PBEsol predicts that CuNiSeTe (R3m) has an E_form of -0.1 eV/atom.

PBEsol predicts that Sb₂AsS₂ (C2/m) has an E_form of -0.2 eV/atom.

SevenNet-0 (machine-learned potential) predicts that MgZn₃CdO₅ (Cm) has an E_form of -1.6 eV/atom.

WC gives MnP-type PdGe (Pnma) an E_form of -0.5 eV/atom.

PET-OMAD-S (machine-learned potential) gives SnSi₇C₈ (Cm) an E_form of -0.1 eV/atom.

SevenNet-0 (machine-learned potential) gives Pt₂Se₃Te (P3m1) (remark: doubtful: it includes the strain energy of another functional's geometry) an E_form of -0.4 eV/atom.

r2SCAN gives In₅P₂As₃ (R3m) (remark: doubtful: it includes the strain energy of another functional's geometry) an E_form of -0.4 eV/atom.

PBE predicts that Nb₃WO₈ (C2/m) (remark: doubtful: it includes the strain energy of another functional's geometry) has an E_form of -2.3 eV/atom.

revTPSS gives Hf₂Pt₅NiSi₈ (Pm) (remark: doubtful: it includes the strain energy of another functional's geometry) an E_form of -0.5 eV/atom.

PBE predicts that Ti₃Co₃GeSi₂ (P-6) has an E_form of -0.7 eV/atom.

TPSS gives SnGe₂CSi₈ (C2) (remark: doubtful: it includes the strain energy of another functional's geometry) an E_form of 0.2 eV/atom.

AM05 gives In₃P₂As (I-4m2) (remark: doubtful: it includes the strain energy of another functional's geometry) an E_form of -0.2 eV/atom.

PBE+D3 predicts that In3GaN4 (P-43m) has an E_form of -0.2 eV/atom.

PBE gives CoPt2Cu (Pmmm) an E_form of -0.1 eV/atom.

PBE+D3(BJ) predicts that Nb₂SeS₃Br₄ (Cm) has an E_form of -1.0 eV/atom.

PBE predicts that In₂Al₃P₄As (Imm2) (remark: doubtful: it includes the strain energy of another functional's geometry) has an E_form of -0.5 eV/atom.

PBEsol gives cubic K₃Sb an E_form of -0.4 eV/atom. In the lab, K3Sb (P63/mmc) shows a formation enthalpy of -180 kJ/mol (298 K, thermochemical tables).

PBEsol predicts that Ba₂Ca₅ (C2/m) has an E_form of 0.0 eV/atom.

rev-vdW-DF2 predicts that Nb₂Se₃Te (P3m1) (remark: doubtful: it includes the strain energy of another functional's geometry) has an E_form of -0.7 eV/atom.

r²SCAN+D3(BJ) gives β-quartz SiO₂ (remark: doubtful: it includes the strain energy of another functional's geometry) an E_form of -2.9 eV/atom. When SiO2 (phase not stated) is measured, the formation enthalpy is -910.9 kJ/mol (298.15 K, solid).

LDA gives FeCoNi₂B₂ (Fmm2) (remark: doubtful: it includes the strain energy of another functional's geometry) an E_form of -0.3 eV/atom.

PBE predicts that In5P2As2Sb (Imm2) has an E_form of -0.2 eV/atom.

PBE gives PdNi3Ge2Si2 (Pm) an E_form of -0.4 eV/atom.

PBE gives wurtzite GaN (P6₃mc) an E_form of -0.5 eV/atom. As measured, it has a formation enthalpy of -100 kJ/mol.